{"formula": "β-W-type InNb3", "case": "under 3 GPa", "xc": "MS0", "volume per atom [Å³ per atom]": 18.1, "measured": "InNb3 (Pm-3n) at ambient pressure: volume 18.64 Å³/atom (diffraction)"}
{"formula": "Co2SrP2", "sg": "P3221, no. 154", "xc": "PBE0-1/3", "calculated smallest valence-to-conduction band gap at the same k-point [eV]": 1.764}
{"formula": "BaLiP", "sg": "P4/nmm, no. 129", "xc": "DFT-r2SCAN", "volume per atom [Å³ per atom]": 24.6}
{"formula": "KMgPCl6", "sg": "P312", "case": "+1.2% biaxial strain in the (10-10) plane", "xc": "SevenNet-0+D3(BJ) (machine-learned potential)", "volume per atom [Å³ per atom]": 28.6}
{"formula": "RbLi7O4", "sg": "P-43m", "xc": "RPA@r²SCAN", "formation energy [eV/atom]": -1.61}
{"formula": "AlGeP", "sg": "P3m1, no. 156", "xc": "DFT-PBEsol", "hole eff. mass (directional harmonic avg.) [m_e]": 0.160, "G_VRH [GPa]": 46.99, "E_VRH [GPa]": 117.8, "stiffness matrix element C11 [GPa]": 151.6, "stiffness matrix element C12 [GPa]": 48.75}
{"formula": "MgAg2SnSe4", "sg": "I-42m", "xc": "DFT-PBEsol", "remark": "without LO-TO splitting", "maximum zone-center phonon frequency (no LO-TO splitting) [cm-1]": 274}
{"formula": "Ga4InBSb6", "sg": "P3m1, no. 156", "xc": "DFT-r2SCAN", "density ρ [g/cc]": 5.598, "mean nearest-neighbour (NN) spacing [angstrom]": 2.580, "lattice constant a [angstrom]": 4.289, "unit-cell edge length c [angstrom]": 21.14, "average distance from the Sb site to the atoms in its nearest-neighbour shell [angstrom]": 2.634}
{"formula": "Ba2SeH2", "sg": "P-3m1, no. 164", "case": "under 8 GPa", "xc": "DFT-HSE06", "calculated band gap E_g [eV]": 2.83}
{"formula": "Ir2Fe3Cr3N2", "sg": "Fmmm, no. 69", "xc": "DFT-PBEsol", "remark": "doubtful", "Poisson's ratio (Voigt–Reuss–Hill average)": 0.239, "longitudinal acoustic velocity (polycrystalline average) [km/s]": 6.467, "transverse elastic wave velocity in the polycrystal [km/s]": 3.786, "Debye temperature derived from elastic moduli [K]": 569.4}
{"formula": "PbNa2K2O4", "sg": "C2/m, no. 12", "xc": "DFT-PBEsol", "volume per atom [Å³ per atom]": 16.9}
{"formula": "8H-ZnS", "sg": "P63mc", "case": "-1.2% biaxial strain in the (10-10) plane", "xc": "HISS", "remark": "without LO-TO splitting", "maximum zone-center phonon frequency (no LO-TO splitting) [cm-1]": 362, "measured": "unstrained ZnS (F-43m): highest zone-centre phonon 276.9 cm⁻¹ (inelastic neutron scattering at room temperature)"}